Computed values

Formula	Symmetry	Case	Method	Mean atomic volume [Å^3/atom]	experiment
CuCo₂AlO₄	C2/m	-	DFT-LDA	9.6	-
LaNi2P2	I4/mmm	-	r2SCAN meta-GGA	15.5	volume = 15.47 Å³/atom (diffraction)
Na₄HgAs₂	R-3m	-	WC	27.9	-
ordered Mg₀.₅Cd₀.₅C₆	P6/mmm	-	PET-OMAD-S (machine-learned potential)	12.7	-
LiF	-	-	r2SCAN+rVV10	7.8	volume = 8.17 Å³/atom (diffraction)
Mo2SSe3	P-3m1	-	r2SCAN+D3(BJ)	19.8	-
rock-salt TiN	Fm-3m	-	rSCAN	9.5	volume = 9.51 Å³/atom (diffraction)
ZnO	-	-	PBE+D3(BJ)	12.1	volume = 11.90 Å³/atom (293 K, diffraction)
Ta2NbC3	I4/mmm	-	DFT (PBEsol)	11.0	-
ordered MgS₀.₅Te₀.₅	P3m1	-	DFT (PBEsol)	27.5	-
MgTiO₃	P4mm	under an applied pressure of 2.5 GPa	DFT (PBEsol)	11.8	MgTiO3 (R-3) at ambient pressure: volume = 10.25 Å³/atom (diffraction)
Co₂Au₃In₃	P3m1	-3% uniaxial strain parallel to [0001]	rVV10	21.6	-